Simulation summary

NdZnPO (R-3m)
functional: DFT (PBEsol)
average volume per atom: 17 Å3/atom

HgSiSe (P21/m, monoclinic)
functional: DFT (PBEsol)
average volume per atom: 22 Å3/atom

MgZnSe2 (P-6m2, hexagonal), +2% [0001] uniaxial strain
functional: PBEsol+D3(BJ)
average volume per atom: 23 Å3/atom

Sn2WMoS8 (P3m1, trigonal)
functional: r²SCAN+rVV10
average volume per atom: 20 Å3/atom

CaHfN2 (P4/nmm, tetragonal)
functional: MS2
average volume per atom: 16 Å3/atom

C2H4O2SSe (Pc, monoclinic), at 3 GPa
functional: PET-OMat-S+D3(BJ) (machine-learned potential)
average volume per atom: 10 Å3/atom
measured: C2H4O2SSe (Pc) at ambient pressure: volume 11.87 Å³/atom (173 K, diffraction)

Nb7Cr (I4/mmm, tetragonal)
functional: DFT (PBEsol)
average volume per atom: 17 Å3/atom

Cu2Fe2TeO6 (C2/m, monoclinic)
functional: DFT (r2SCAN)
average volume per atom: 12 Å3/atom